Simulation summary

compound, space group, case, lab value, functional, E_vac − E_VBM [eV]
Mg2Ti3Se8 (magnesium titanium selenide), "P2_13, #198", (1 0 0) face, -, r2SCAN+rVV10, 6.18
CuAl3As2Se2, "P-4m2, #115", (0 0 1) face, -, DFT-r2SCAN, 6.00
Ga2SbSe2, R-3m, (0001) surface, -, r2SCAN+D4, 4.14
MgCd3Sb8Si2Br16, P-3m1, (0001) surface, -, r2SCAN+rVV10, 4.42
LaYO3 (lanthanum yttrium oxide), "Ibca, #73", (1 1 1) face, -, DFT-r2SCAN, 5.08
Ta2O5 (tantalum oxide), "Pmmn, #59", (1 1 0) face, -, DFT-r2SCAN, 6.80
Na2SnSe2S, C2/m, (131) surface, -, DFT-r2SCAN, 5.53
NaCl-type CdSe, -, (1 0 0) face, CdSe (P63mc): ionisation energy = 6.6 eV (photoemission threshold), DFT-r2SCAN, 5.64
Cu2O (copper oxide), "C2/m, #12", (1 0 0) face, Cu2O (Pn-3m): ionisation energy = 5.15 eV (photoemission threshold), r2SCAN+U+rVV10, 5.15
Li2MgCl4 (lithium magnesium chloride), "P4_122, #91", (1 1 0) face, -, r2SCAN+rVV10, 7.65
BaSrPdTiO6, F-43m, (110) surface, -, DFT-r2SCAN, 6.03
TlSbO4, "P2/c, #13", (0 1 0) face, -, DFT-r2SCAN, 7.48
Be2Ga2Al4O11 (beryllium gallium aluminum oxide), "C2/c, #15", (3 1 0) face, -, DFT-r2SCAN, 6.52
Ga3AlO6, P21/m, (100) surface, -, DFT-r2SCAN, 7.32
Lu6Mg5Ge5O24, "I-42d, #122", (1 1 0) face, -, DFT-r2SCAN, 5.60
La2MgO2Se2, "P4_2/nmc, #137", (1 0 4) face, -, r2SCAN+rVV10, 4.26